ordered Si0.5Sn0.5 (P63mc), +1% biaxial strain in the (0001) plane by MS-PBEl -> theoretical smallest direct gap 0.498 eV
Ca2VAsO7 (Cm), +1% uniaxial strain along [100], other dimensions held by HSE -> theoretical smallest direct gap 5.402 eV
wurtzite MgSe (P63mc), +0.75% biaxial strain in the (11-20) plane by PBEsol+SOC -> theoretical smallest direct gap 2.379 eV; vs observed: unstrained MgSe (zincblende, F-43m): band gap = 4.0 eV
Sr3Ga3Ge2SbO14 (P321) by GW (G0W0@r2SCAN) -> theoretical smallest direct gap 5.712 eV
CaMg2N2 (P-3m1), -2.25% uniaxial strain along [0001], other dimensions held by BLYP -> theoretical smallest direct gap 2.306 eV; vs observed: unstrained CaMg2N2 (P-3m1): band gap = 3.25 eV (powder, optical reflectance)
SrCaSc4O8 (F-43m), +0.75% biaxial strain in the (110) plane by HSE -> theoretical smallest direct gap 5.733 eV, energy relative to the unstrained cell 1.130 meV/atom, mean in-plane stress, positive in tension 1.765 GPa
CdZn3Se2Te2 (Pm) by DD-r2SCANH -> theoretical smallest direct gap 1.806 eV
CdAl4As4S (R3m), -0.75% biaxial strain in the (0001) plane by HSE -> theoretical smallest direct gap 2.418 eV
K3Sc3Se2STe3 (Cm) by HISS -> theoretical smallest direct gap 2.788 eV
OsGa3 (P42/mnm), -2.4% biaxial strain in the (001) plane by r²SCAN -> theoretical smallest direct gap 1.071 eV
ZrPdGe (F-43m), on the lattice of TiPdGe by PBE0 -> theoretical smallest direct gap 2.410 eV
platinum diselenide (Fd-3m), on the lattice of PtS2 by AM05 -> theoretical smallest direct gap 0.490 eV
Ca3NF3 (P21/m) by r²SCAN -> theoretical smallest direct gap 2.630 eV
ordered Ge0.5Si0.5O2 (P2221) by DD-PBE0 -> theoretical smallest direct gap 9.194 eV
SnSSe (I41md), +1.5% uniaxial strain along [110] by HSE -> theoretical smallest direct gap 1.472 eV
Sc4GeO8 (C2/m) by HSE -> theoretical smallest direct gap 5.383 eV
Ag3AlGa2O6 (C2/m), +2% uniaxial strain along [001] by r²SCAN -> theoretical smallest direct gap 1.512 eV
Cd3Zn3S2Te4 (P3m1) by HSE -> theoretical smallest direct gap 0.913 eV
B2 rubidium iodide by B3PW91 -> theoretical smallest direct gap 5.089 eV; vs observed: RbI (Fm-3m): band gap = 6.24 eV (from Wannier series limit, n=1 and 2 lines, optical exciton series)
YGaF6 (R-3) by HSE -> theoretical smallest direct gap 9.226 eV
magnesium iron hexahydride (Fm-3m), at 20 GPa by GW (G0W0@PBE) -> theoretical smallest direct gap 3.175 eV
LiTaSe2 (P-6m2) by optB88-vdW -> theoretical smallest direct gap 1.517 eV
BeHg3S4 (P-43m) by HSE -> theoretical smallest direct gap 1.529 eV, hole mass (harmonic mean over directions) 0.855 m_e
Ga3AlAs2Sb2 (Pmm2) by HSEsol -> theoretical smallest direct gap 0.797 eV